{"compound": "Si2(CN2)N2", "space_group": "Aea2, No. 41", "system": "compare: mixture", "method": "GGA-PBEsol", "band gap calculated with the PBEsol functional [eV]": 4.29}
{"compound": "Sm3Sc3RhPd2", "space_group": "P-62m, No. 189", "method": "a learned potential, on a structure that the potential relaxed and DFT didn't", "mean atomic volume of the structure optimised with a machine-learned potential and not with DFT [Å^3/atom]": 22.82, "formation energy from a machine-learning potential on its own relaxed structure without DFT relaxation [eV per atom]": -0.618, "machine-learned force field energy above the hull of competing phases (MLFF-optimised geometry, not optimised by DFT) [meV/atom]": 42}
{"compound": "RhIr2Te4Se2", "space_group": "C2/m, No. 12", "method": "GGA-PBEsol", "formation energy [eV per atom]": -0.32}
{"compound": "Cr(III)-doped Cs2KScF6 pressurized to 2.7 GPa", "method": "VASP and PySCF (embedded CASSCF)", "⁴A_2g → ²E_g excitation energy [eV]": 2.445, "Stokes shift energy of the ⁴T_2 level [eV]": 0.313, "photon energy of the emitted light [eV]": 1.486}
{"compound": "phosphorus-doped ZnTe with a dopant concentration of 10^19.42 cm⁻³, grown at 1000 °C and anion share 0.45", "method": "HSE (33% exact exchange) defect and phase energies in mass action", "solute supersaturation Δμ [eV]": 0.0364}
{"compound": "NaCl-type LaBi", "method": "GGA-PBE", "magnetic moment [μB/atom]": 0.00}
{"compound": "Eu2NF2", "space_group": "P-3m1, No. 164", "method": "r²SCAN", "formation energy [eV per atom]": -2.89}
{"compound": "CrB-type LaGa", "space_group": "Cmcm, No. 63", "method": "r²SCAN", "formation energy [eV per atom]": -0.69}
{"compound": "Si: silicon with 3 N added and 1 Si removed, in charge state +1, structure b19035", "method": "r²SCAN", "E − E_start [eV]": -1.79}
{"compound": "BaHg2CdS4", "space_group": "I222, No. 23", "method": "r2SCAN+rVV10", "formation energy [eV per atom]": -0.95}
{"compound": "CsAs4O6I", "space_group": "P6/mmm, No. 191", "method": "optB86b-vdW", "calculated band gap [eV]": 2.43}
{"compound": "TiNi6Si", "space_group": "Fm-3m, No. 225", "method": "r²SCAN", "average volume per atom [Å^3/atom]": 10.9}
{"compound": "Mg2OCl2", "space_group": "R-3m", "method": "optB86b-vdW", "average volume per atom [Å^3/atom]": 16.2}
{"compound": "TiWB4", "space_group": "P6/mmm, No. 191", "system": "interstitial hydrogen atom (H_i)", "method": "r²SCAN", "E_bind (single H interstitial) [eV]": -2.10, "relaxation volume Ω_rel of an interstitial hydrogen atom [Å^3]": 2.3, "change in total cell magnetisation on addition of one hydrogen atom [μB]": 0.00}
{"compound": "α-UO3", "space_group": "P-3m1, No. 164", "system": "(10-10) surface", "method": "r2SCAN+rVV10", "IP [eV]": 7.83}
{"compound": "LiCrGeO4", "space_group": "Pmc21", "system": "ion: Li, by: vacancy", "method": "the learned potential PET-OMat (on structures that it relaxed and DFT didn't)", "Em for Li vacancy migration (ML potential) [eV]": 0.06}
{"compound": "Cs2LiAlCl6", "space_group": "P-3m1, No. 164", "method": "HSE", "calculated direct band gap [eV]": 6.23}
{"compound": "Ti3N2", "space_group": "I4/mmm", "method": "r²SCAN", "magnetic moment [μB/atom]": 0.00}
{"compound": "diamond (C) containing 10^19.4 B atoms/cm³, synthesized in 10^−3 bar of hydrogen at 1700 °C and subsequently heat-treated at 575 °C", "method": "HSE (25% exact exchange, 33% in cubic BN) defect energies in mass action", "remark": "hydrogen from H2 or its compound with the anion, whichever gives it the lower chemical potential", "log₁₀ of the free-hole density nh in cm⁻³": 17.72, "log10 dopant solubility [cm^-3]": 19.82, "solute supersaturation Δμ [eV]": -0.301}
{"compound": "K2Na3La3O7", "space_group": "R3m", "method": "r²SCAN", "density ρ [g/cc]": 4.36, "crystal binding energy relative to isolated atoms [eV per atom]": 4.96}
{"compound": "YInF6", "space_group": "Amm2", "system": "(111) surface, against: GaAs", "method": "band alignment (HSE06, as a correction to r2SCAN+rVV10)", "HSE06 conduction band offset relative to GaAs for the most stable surface [eV]": -0.86, "HSE06 valence band offset (hole barrier) from GaAs at the most stable surface [eV]": 5.85, "HSE06 limiting barrier height for carriers from GaAs [eV]": -0.86}
{"compound": "PbAs2O6", "space_group": "P-31m, No. 162", "system": "(0001) surface", "method": "HSE06, with the vacuum from r2SCAN+rVV10", "ionization potential from the HSE06 hybrid functional [eV]": 5.72, "HSE06 electron affinity of the most stable surface [eV]": 1.68}
{"compound": "Ba2OTe", "space_group": "P4/nmm, No. 129", "method": "HSE", "calculated direct band gap [eV]": 2.61, "experiment": "band gap = 2.93 eV (single crystal, optical absorption edge)"}
{"compound": "2H-CdI2", "space_group": "P-3m1, No. 164", "method": "DD-RSH-CAM with spin-orbit coupling", "calculated band gap [eV]": 3.77, "experiment": "band gap = 3.48 eV (an indirect gap, at 77 K, by optical absorption, on a single crystal)"}
{"compound": "LiPd", "space_group": "P-6m2, No. 187", "system": "(0001) surface", "method": "GGA-PBE", "work function [eV]": 2.57}
{"compound": "Y5Pd2Pb", "space_group": "I4/mcm", "method": "r²SCAN", "formation energy [eV per atom]": -0.70}
{"compound": "Mn2OF2", "space_group": "P-3m1, No. 164", "method": "r2SCAN+rVV10", "exfoliation energy per unit area [meV/Å^2]": 26.5, "exfoliation energy per unit area without the van der Waals term [meV/Å^2]": 9.4}
{"compound": "Li2AuGa3", "space_group": "P3m1, No. 156", "method": "r²SCAN", "density ρ [g/cc]": 6.98, "energy relative to competing phases [meV/atom]": 30, "crystal binding energy relative to isolated atoms [eV per atom]": 2.89, "density of states at the Fermi energy [per eV per atom]": 0.23}
{"compound": "CsTlF2", "space_group": "P21/m, No. 11", "method": "r2SCAN+rVV10", "average volume per atom [Å^3/atom]": 23.8}
{"compound": "CeRh6Si4", "space_group": "P-6m2", "method": "r²SCAN", "formation energy [eV per atom]": -1.03}
{"compound": "Au2ZrAl", "space_group": "Fm-3m, No. 225", "system": "(111) surface", "method": "r²SCAN", "E_surf [J/m2]": 1.25}
{"compound": "Gd3Ni", "space_group": "Cmcm, No. 63", "system": "interstitial hydrogen atom (H_i)", "method": "r²SCAN", "E_bind (single H interstitial) [eV]": 0.90, "relaxation volume Ω_rel of an interstitial hydrogen atom [Å^3]": 1.3, "change in total cell magnetisation on addition of one hydrogen atom [μB]": -0.48}